Calculated properties

Ni3GeS4 [I-42m], Cr substituting for Ni (site 1 of 2), 1 in 12 by PBEsol => cell parameter a 5.092 Å, unit cell dimension c 10.17 Å, mean distance between the dopant and its 4 nearest neighbours 2.242 Å, atomic volume change ΔΩ/Ω0 0.992 %
Y4CNS2 [P-3m1, No. 164] by r2SCAN => cell parameter a 3.661 Å, unit cell dimension c 12.76 Å
ordered Sc0.75In0.25N [Cmmm, No. 65], oxygen-on-nitrogen substitution (site 3 of 4), site fraction 1/16 by r2SCAN => cell parameter a 6.417 Å, cell length b 12.86 Å, unit cell dimension c 4.531 Å, mean distance between the dopant and its 6 nearest neighbours 2.321 Å, atomic volume change ΔΩ/Ω0 -0.253 %
rhombohedral lithium metaniobate [R3c, No. 161], tellurium-on-lithium substitution, site fraction 1/8 by r2SCAN => cell parameter a 5.255 Å, unit cell dimension c 13.92 Å, mean distance between the dopant and its 6 nearest neighbours 2.152 Å, atomic volume change ΔΩ/Ω0 4.854 %
1T-titanium disulphide by r2SCAN+D3(BJ) => cell parameter a 3.403 Å, unit cell dimension c 5.685 Å, density ρ 3.261 g cm⁻³, average distance from each atom to its closest neighbor 2.416 Å, average distance between Ti and its 6 nearest neighbours 2.416 Å; vs experiment: a = 3.4 Å (powder X-ray diffraction), density 3.28 g/cm³
Gd2Ni12As7 [P-6], Ba substituting for Gd (18-fold site), 1 in 4 by PBEsol => cell parameter a 9.288 Å, unit cell dimension c 3.837 Å, mean distance between the dopant and its 18 nearest neighbours 3.154 Å, atomic volume change ΔΩ/Ω0 2.051 %
ordered PtNiGe0.5Si0.5 [P4mm, No. 99], cobalt-on-nickel substitution, site fraction 1/8 by r2SCAN => cell parameter a 3.587 Å, unit cell dimension c 6.104 Å, mean distance between the dopant and its 12 nearest neighbours 2.573 Å, atomic volume change ΔΩ/Ω0 -0.130 %
orthorhombic ruthenium diboride, germanium-on-ruthenium substitution, site fraction 1/8 by r2SCAN => cell parameter a 2.882 Å, cell length b 4.669 Å, unit cell dimension c 4.027 Å, mean distance between the dopant and its 8 nearest neighbours 2.216 Å, atomic volume change ΔΩ/Ω0 0.767 %
filled skutterudite PrFe4As12 by PBEsol => cell parameter a 8.212 Å; vs experiment: a = 8.31 Å (skutterudite)
RbCa2Cl5 [Immm, No. 71] by HSE06 => cell parameter a 4.275 Å, cell length b 7.020 Å, unit cell dimension c 14.78 Å, density ρ 2.568 g cm⁻³, average distance from each atom to its closest neighbor 2.869 Å, smallest interatomic separation 2.712 Å
Ti2Ni [Fd-3m], Hf substituting for Ti (6-fold site), 1 in 16 by r2SCAN => cell parameter a 11.31 Å, mean distance between the dopant and its 6 nearest neighbours 2.596 Å, atomic volume change ΔΩ/Ω0 1.751 %
YScIn2N4 [P2/m, No. 10] by PBEsol => cell parameter a 5.597 Å, cell length b 3.333 Å, unit cell dimension c 5.766 Å
Cu3AsS4 [P-43m, No. 215], magnesium-on-arsenic substitution, site fraction 1/4 by r2SCAN => cell parameter a 5.266 Å, mean distance between the dopant and its 4 nearest neighbours 2.431 Å, atomic volume change ΔΩ/Ω0 0.563 %
Sc2NiAl, film with its surfaces parallel to the (110) planes, ~9 Å thick by PBEsol => cell parameter a 4.535 Å, cell length b 6.645 Å, average distance from each atom to its closest neighbor 2.641 Å, separation of the outermost nuclei along the surface normal 6.910 Å
Ag3Zn4Al2 [C2/m, No. 12], copper-on-silver substitution (next to 2 Ag, 4 Al and 6 Zn), site fraction 1/12 by r2SCAN (remark: doubtful: the k-mesh, or the interpolation on it, may be too coarse) => cell parameter a 12.02 Å, cell length b 3.927 Å, unit cell dimension c 6.176 Å
Ba4IrO6 [R-3c, No. 167], cesium-on-barium substitution (8-fold site), site fraction 1/16 by r2SCAN => cell parameter a 10.30 Å, unit cell dimension c 12.66 Å, mean distance between the dopant and its 8 nearest neighbours 2.981 Å, atomic volume change ΔΩ/Ω0 1.531 %
HfPd3Te7Se [P3m1, No. 156], nickel-on-palladium substitution (site 3 of 3), site fraction 1/9 by r2SCAN+rVV10 => cell parameter a 3.972 Å, unit cell dimension c 22.50 Å, mean distance between the dopant and its 6 nearest neighbours 2.578 Å, atomic volume change ΔΩ/Ω0 -0.729 %
FeAl6 [Cmcm, No. 63] by r2SCAN => cell parameter a 7.368 Å, cell length b 6.403 Å, unit cell dimension c 8.677 Å; vs experiment: a = 7.437 Å (diffraction, on the paper's own axes)
MnRhP [P31m, No. 157], copper-on-rhodium substitution, site fraction 1/9 by PBEsol => cell parameter a 6.115 Å, unit cell dimension c 3.504 Å, mean distance between the dopant and its 4 nearest neighbours 2.346 Å, atomic volume change ΔΩ/Ω0 -0.978 %
MgNbIrNi [F-43m], Co substituting for Ir, 1 in 8 by r2SCAN => cell parameter a 6.170 Å, mean distance between the dopant and its 8 nearest neighbours 2.624 Å, atomic volume change ΔΩ/Ω0 -0.954 %
D019 Ti3In [P63/mmc, No. 194], palladium-on-indium substitution, site fraction 1/6 by r2SCAN => cell parameter a 5.848 Å, unit cell dimension c 4.787 Å, mean distance between the dopant and its 12 nearest neighbours 2.898 Å, atomic volume change ΔΩ/Ω0 -1.579 %
ordered Sn0.1875Ge0.8125 [Cm, No. 8] by r2SCAN => cell parameter a 14.34 Å, cell length b 8.283 Å, unit cell dimension c 7.166 Å
ordered Ba0.5Ca0.5FeO3 [P4/mmm, No. 123], strontium-on-calcium substitution, site fraction 1/4 by r2SCAN => cell parameter a 3.863 Å, unit cell dimension c 7.693 Å, mean distance between the dopant and its 12 nearest neighbours 2.697 Å, atomic volume change ΔΩ/Ω0 0.733 %
LaY2In9 [P4/mmm, No. 123] by r2SCAN => cell parameter a 4.662 Å, unit cell dimension c 14.00 Å